Calculated properties

tetragonal RuCuTi2 in P4/mmm, #123 by PET-OMAD-S (machine-learned potential) => Voigt–Reuss–Hill shear modulus 65.32 GPa, E_Hill 172.6 GPa, elastic stiffness constant C11 267.2 GPa, elastic stiffness constant C12 111.5 GPa, elastic stiffness constant C13 126.9 GPa, elastic stiffness constant C33 192.8 GPa
tetragonal AlGa2P2As in I-4m2, #119 by PET-OMAD-S (machine-learned potential) => Voigt–Reuss–Hill shear modulus 42.24 GPa, E_Hill 106.7 GPa, elastic stiffness constant C11 139.6 GPa, elastic stiffness constant C12 29.60 GPa, elastic stiffness constant C13 55.99 GPa, elastic stiffness constant C33 111.3 GPa
tetragonal PtCuAl2 in P4/mmm, #123 by PET-OMat-S (machine-learned potential) => Voigt–Reuss–Hill shear modulus 44.24 GPa, E_Hill 120.9 GPa, elastic stiffness constant C11 231.5 GPa, elastic stiffness constant C12 81.88 GPa, elastic stiffness constant C13 140.4 GPa, elastic stiffness constant C33 170.8 GPa
rock salt yttrium antimonide in Fm-3m, #225 by PET-OMAD-S (machine-learned potential) => Voigt–Reuss–Hill shear modulus 35.49 GPa, E_Hill 90.38 GPa, elastic stiffness constant C11 159.7 GPa, elastic stiffness constant C12 19.79 GPa, elastic stiffness constant C44 21.71 GPa, Poisson's ratio ν_H in the Hill approximation 0.273
beta-cristobalite SiO2 in I-42d, +2.25% biaxial strain in the (001) plane by GGA-PBEsol => Voigt–Reuss–Hill shear modulus 28.17 GPa, E_Hill 59.13 GPa, elastic stiffness constant C11 87.59 GPa, elastic stiffness constant C12 -43.56 GPa, elastic stiffness constant C13 11.38 GPa [experimental value: unstrained SiO2 (amorphous, fused quartz): shear modulus 31.2 GPa (298 K), Young's modulus 73 GPa]
alpha-CsCl in Pm-3m by GGA-PBEsol => Voigt–Reuss–Hill shear modulus 10.94 GPa, E_Hill 27.45 GPa, elastic stiffness constant C11 37.66 GPa, elastic stiffness constant C12 9.16 GPa, elastic stiffness constant C44 9.16 GPa [experimental value: shear modulus 10 GPa (cubic, 293 K, polycrystal average from single-crystal data), Young's modulus 25 GPa (cubic, 293 K, polycrystal average from single-crystal data), C11 36.7 GPa (single crystal, 300 K), C12 8.82 GPa (CsCl type, single crystal, 298 K, adiabatic), C44 8 GPa (CsCl type, 298 K)]
hexagonal GeSiC2 in P-6m2, #187 by PBE+D3(BJ) => Voigt–Reuss–Hill shear modulus 54.24 GPa, E_Hill 134.8 GPa, elastic stiffness constant C11 476.0 GPa, elastic stiffness constant C12 158.3 GPa, elastic stiffness constant C13 -0.01 GPa
tetragonal MoRhCo2 in P4/mmm, #123 by MACE-MPA-0 (machine-learned potential) => Voigt–Reuss–Hill shear modulus 134.4 GPa, E_Hill 341.1 GPa, elastic stiffness constant C11 378.4 GPa, elastic stiffness constant C12 168.6 GPa, elastic stiffness constant C13 177.6 GPa, elastic stiffness constant C33 407.1 GPa
indium phosphide (InP), (110)-plane biaxial strain: +2% by GGA-PBEsol => Voigt–Reuss–Hill shear modulus 31.74 GPa, E_Hill 80.63 GPa, E(ε) − E(0) 8.030 meV atom⁻¹, mean in-plane stress (negative in compression) 2.491 GPa, Poisson's ratio ν_H in the Hill approximation 0.270 [experimental value: unstrained InP (F-43m): shear modulus 34.3 GPa (isotropic average of measured elastic constants), Young's modulus 86 GPa, Poisson's ratio 0.36]
tetragonal NiCu2Al3 in P4/mmm, #123 by PET-OMAD-S (machine-learned potential) => Voigt–Reuss–Hill shear modulus 34.51 GPa, E_Hill 95.20 GPa, elastic stiffness constant C11 140.2 GPa, elastic stiffness constant C12 128.4 GPa, elastic stiffness constant C13 125.5 GPa, elastic stiffness constant C33 142.2 GPa
ScAlN2 in R-3m, +2.25% shear strain between [0001] and [11-20] by GGA-PBEsol => Voigt–Reuss–Hill shear modulus 160.4 GPa, E_Hill 391.2 GPa, E(ε) − E(0) 2.211 meV atom⁻¹, shear stress σ_s 3.237 GPa, Poisson's ratio ν_H in the Hill approximation 0.219
zinc-blende AlP in F-43m, -1.2% biaxial strain in the (001) plane by GGA-PBEsol => Voigt–Reuss–Hill shear modulus 45.81 GPa, E_Hill 117.7 GPa, E(ε) − E(0) 2.398 meV atom⁻¹, mean in-plane stress (negative in compression) -1.578 GPa, Poisson's ratio ν_H in the Hill approximation 0.285